{"compound": "MnFe11Ir4", "space_group": "Pm-3m", "system": "+0.8% biaxial strain in the (001) plane", "method": "r²SCAN", "density [g/cm³]": 11.54, "mean distance to the nearest neighbour [Å]": 2.548, "shortest distance from Ir to its first shell of neighbours [Å]": 2.534, "longest distance from Ir to its first shell of neighbours [Å]": 2.573, "strain normal to the (001) plane [%]": -0.983}
{"compound": "Mg8SeTe7", "space_group": "R3m", "method": "r²SCAN", "density [g/cm³]": 3.701, "mean distance to the nearest neighbour [Å]": 2.751, "lattice constant a [Å]": 4.521, "lattice constant c [Å]": 88.70, "mean distance from the Mg site to its 4 nearest neighbours [Å]": 2.771}
{"compound": "MnMgGe", "space_group": "I4mm", "method": "r²SCAN", "density [g/cm³]": 4.981, "mean distance to the nearest neighbour [Å]": 2.653, "lattice constant a [Å]": 3.290, "lattice constant c [Å]": 9.354, "mean distance from the Mg site to its 10 nearest neighbours [Å]": 2.930}
{"compound": "MgMn4Se2Te3", "space_group": "I-4m2", "system": "spins alternating (110) planes", "method": "r²SCAN", "density [g/cm³]": 4.483, "mean distance to the nearest neighbour [Å]": 2.628}
{"compound": "Cu4Hg2SnGeTe8", "space_group": "Amm2", "method": "PBEsol", "density [g/cm³]": 6.729, "mean distance to the nearest neighbour [Å]": 2.603, "lattice constant a [Å]": 8.742, "lattice constant b [Å]": 8.727, "lattice constant c [Å]": 12.08, "mean distance from the Te site to its 4 nearest neighbours [Å]": 2.661}
{"compound": "rock-salt tantalum nitride", "method": "PBEsol", "density [g/cm³]": 15.41, "mean distance to the nearest neighbour [Å]": 2.190, "lattice constant a [Å]": 4.380, "mean distance from the Ta site to its 6 nearest neighbours [Å]": 2.190, "observed": "density 15.6 g/cm³ (δ, fcc), a = 4.358 Å (powder)"}
{"compound": "Ta7Fe", "space_group": "Im-3m", "method": "r²SCAN", "density [g/cm³]": 16.11, "mean distance to the nearest neighbour [Å]": 2.808, "lattice constant a [Å]": 6.484, "mean distance from the Fe site to its 8 nearest neighbours [Å]": 2.808}
{"compound": "Zn2TiSe4", "space_group": "I-42m", "method": "PBEsol", "density [g/cm³]": 4.868, "mean distance to the nearest neighbour [Å]": 2.409, "lattice constant a [Å]": 5.581, "lattice constant c [Å]": 10.83, "mean distance from the Ti site to its 4 nearest neighbours [Å]": 2.394}
{"compound": "tin(II) bromide (SnBr2)", "space_group": "P-3m1", "method": "r²SCAN+rVV10", "density [g/cm³]": 4.560, "mean distance to the nearest neighbour [Å]": 2.996, "lattice constant a [Å]": 4.303, "lattice constant c [Å]": 6.326, "shortest distance from Sn to another atom [Å]": 2.996, "observed": "SnBr2 (Pnma): density 4.923 g/cm³"}
{"compound": "PtAu4In", "space_group": "P-6m2", "method": "PBEsol", "density [g/cm³]": 17.43, "mean distance to the nearest neighbour [Å]": 2.707, "lattice constant a [Å]": 4.649, "lattice constant c [Å]": 5.587, "mean distance from the Au site to its first shell of neighbours [Å]": 2.948}
{"compound": "Fe4Pt2Au3", "space_group": "Imm2", "method": "PBEsol", "density [g/cm³]": 15.58, "mean distance to the nearest neighbour [Å]": 2.571, "lattice constant a [Å]": 3.862, "lattice constant b [Å]": 8.151, "lattice constant c [Å]": 8.157, "mean distance from the Au site to its 12 nearest neighbours [Å]": 2.768}
{"compound": "CrNb9", "space_group": "P4/mmm", "method": "r²SCAN", "density [g/cm³]": 8.527, "mean distance to the nearest neighbour [Å]": 2.805, "lattice constant a [Å]": 3.244, "lattice constant c [Å]": 16.44, "mean distance from the Cr site to its 8 nearest neighbours [Å]": 2.732}
{"compound": "ReMo2S3Se3", "space_group": "P3m1", "method": "r²SCAN+D3(BJ)", "density [g/cm³]": 6.917, "mean distance to the nearest neighbour [Å]": 2.439, "lattice constant a [Å]": 3.237, "lattice constant c [Å]": 18.82, "mean distance from the Re site to its 6 nearest neighbours [Å]": 2.454}
{"compound": "SrCo2GeP", "space_group": "Fmm2", "system": "Fmm2 order", "method": "PBEsol", "density [g/cm³]": 6.326, "mean distance to the nearest neighbour [Å]": 2.402, "lattice constant a [Å]": 5.492, "lattice constant b [Å]": 16.41, "lattice constant c [Å]": 10.80}
{"compound": "RuFeCoGa", "space_group": "P-42m", "method": "PBEsol", "density [g/cm³]": 9.743, "mean distance to the nearest neighbour [Å]": 2.493, "lattice constant a [Å]": 5.799, "lattice constant c [Å]": 5.790}
{"compound": "Nb2Ga3", "space_group": "P-1", "method": "r²SCAN", "density [g/cm³]": 8.002, "mean distance to the nearest neighbour [Å]": 2.705, "lattice constant a [Å]": 3.640, "lattice constant b [Å]": 5.028, "lattice constant c [Å]": 5.160, "mean distance from the Nb site to its 9 nearest neighbours [Å]": 2.813}
{"compound": "MnCo3", "space_group": "P63/mmc", "method": "PBEsol", "remark": "doubtful", "density [g/cm³]": 9.438, "mean distance to the nearest neighbour [Å]": 2.415, "lattice constant a [Å]": 4.903, "lattice constant c [Å]": 3.917, "mean distance from the Co site to its 12 nearest neighbours [Å]": 2.433}
{"compound": "Zr3Sn", "space_group": "I-4", "method": "r²SCAN", "density [g/cm³]": 6.922, "mean distance to the nearest neighbour [Å]": 2.934, "lattice constant a [Å]": 11.42, "lattice constant c [Å]": 5.778, "mean distance from the Sn site to its 9 nearest neighbours [Å]": 2.997}
{"compound": "A15 Nb3Si", "system": "+0.8% uniaxial strain along [001]", "method": "r²SCAN", "density [g/cm³]": 7.682, "mean distance to the nearest neighbour [Å]": 2.611, "shortest distance from Si to its first shell of neighbours [Å]": 2.847, "longest distance from Si to its first shell of neighbours [Å]": 2.859, "mean transverse strain [%]": -0.261, "observed": "unstrained Nb3Si (hexagonal): density 7.8 g/cm³"}
{"compound": "NbFe2Ni8", "space_group": "C2/m", "method": "PBEsol", "density [g/cm³]": 9.174, "mean distance to the nearest neighbour [Å]": 2.456, "lattice constant a [Å]": 12.79, "lattice constant b [Å]": 3.533, "lattice constant c [Å]": 5.608, "β of the conventional cell [°]": 105.5}
{"compound": "Ge2BiSe3", "space_group": "C2/m", "method": "r²SCAN+rVV10", "density [g/cm³]": 5.787, "mean distance to the nearest neighbour [Å]": 2.547, "lattice constant a [Å]": 11.27, "lattice constant b [Å]": 9.833, "lattice constant c [Å]": 7.777, "β of the conventional cell [°]": 128.0}
{"compound": "WMo15", "space_group": "Pm-3m", "method": "r²SCAN", "density [g/cm³]": 10.77, "mean distance to the nearest neighbour [Å]": 2.728, "lattice constant a [Å]": 6.302, "mean distance from the W site to its 8 nearest neighbours [Å]": 2.731}
{"compound": "HfNbF6", "space_group": "P4/mmm", "system": "P4/mmm order with 33% unlike pairs", "method": "r²SCAN", "density [g/cm³]": 4.549, "mean distance to the nearest neighbour [Å]": 2.034}
{"compound": "Nb3Cr5C4", "space_group": "P4mm", "system": "spins alternating (110) planes", "method": "PBEsol", "density [g/cm³]": 7.397, "mean distance to the nearest neighbour [Å]": 1.985}
{"compound": "SrMg2Nb2O8", "space_group": "R3m", "method": "HSE06", "density [g/cm³]": 4.141, "mean distance to the nearest neighbour [Å]": 1.897, "lattice constant a [Å]": 5.948, "lattice constant c [Å]": 17.67, "mean distance from the Nb site to its 4 nearest neighbours [Å]": 1.844}
{"compound": "Co2PdFe9", "space_group": "P4/mmm", "method": "PBEsol", "density [g/cm³]": 8.758, "mean distance to the nearest neighbour [Å]": 2.443, "lattice constant a [Å]": 4.012, "lattice constant c [Å]": 8.562, "mean distance from the Fe site to its 12 nearest neighbours [Å]": 2.580}
{"compound": "MgAg2Zn6", "space_group": "C2/m", "method": "r²SCAN", "density [g/cm³]": 7.489, "mean distance to the nearest neighbour [Å]": 2.637, "lattice constant a [Å]": 7.538, "lattice constant b [Å]": 4.576, "lattice constant c [Å]": 8.216, "β of the conventional cell [°]": 98.35}
{"compound": "Hf2VS2Se4", "space_group": "Cm", "method": "rev-vdW-DF2", "density [g/cm³]": 6.548, "mean distance to the nearest neighbour [Å]": 2.535, "lattice constant a [Å]": 18.60, "lattice constant b [Å]": 3.578, "lattice constant c [Å]": 6.006, "β of the conventional cell [°]": 90.52}
{"compound": "FeAl5", "space_group": "P-62m", "system": "spins alternating (10-11) planes", "method": "PBEsol", "density [g/cm³]": 3.725, "mean distance to the nearest neighbour [Å]": 2.638}
{"compound": "Cs2N3I", "space_group": "P4/mbm", "method": "r²SCAN", "density [g/cm³]": 3.938, "mean distance to the nearest neighbour [Å]": 2.348, "lattice constant a [Å]": 6.561, "lattice constant c [Å]": 8.516, "mean distance from the I site to its 18 nearest neighbours [Å]": 4.248}
{"compound": "Pb4Zn2Se3Te3", "space_group": "Cm", "system": "at 1.5 GPa", "method": "PBEsol", "density [g/cm³]": 7.785, "mean distance to the nearest neighbour [Å]": 2.735, "mean distance from the Zn site to its 6 nearest neighbours [Å]": 2.924}
{"compound": "Pd2In3Bi", "space_group": "Fmm2", "method": "PBEsol", "density [g/cm³]": 10.21, "mean distance to the nearest neighbour [Å]": 2.835, "lattice constant a [Å]": 5.663, "lattice constant b [Å]": 9.356, "lattice constant c [Å]": 9.409, "mean distance from the Pd site to its 10 nearest neighbours [Å]": 2.856}